Computed values

compound	space group	case	method	volume [Å³ per atom]	experiment
Sr2TiNbO6	P4/mmm	-	AM05	12.5	-
cubic perovskite PbSnO3	-	-	rVV10	14.1	PbSnO3 (Fd-3m): volume 15.39 Å³/atom (diffraction)
K2NiSn2O6	C2221	-	PBE+U	19.0	-
WN	F-43m	-	DFT-PBE	12.7	WN (P-6m2): volume 10.23 Å³/atom (diffraction)
B8 BaO	-	-	PBE+D3(BJ)	20.7	-
SnMgO2	P4mm	-	PBE+D3(BJ)	17.0	-
CdZnSeTe	Pmm2	-	PET-OMat-S+D3(BJ) (machine-learned potential)	28.4	-
MgCo6Ge6	P6/mmm	+3.6% uniaxial strain along [11-20]	DFT-PBEsol	12.9	unstrained MgCo6Ge6 (P6/mmm): volume 13.27 Å³/atom (diffraction)
ordered Sn0.1Si0.9	I-4m2	-	LAK	21.8	-
MoGeSi	I4mm	-1.2% biaxial strain in the (110) plane	MACE-MPA-0 (machine-learned potential)	14.2	-
KRbAl2Ge2O8	P3	+2% biaxial strain in the (0001) plane	DFT-PBEsol	16.4	-
CsCaHfNbO6	F-43m	-	DFT (LDA)	13.3	-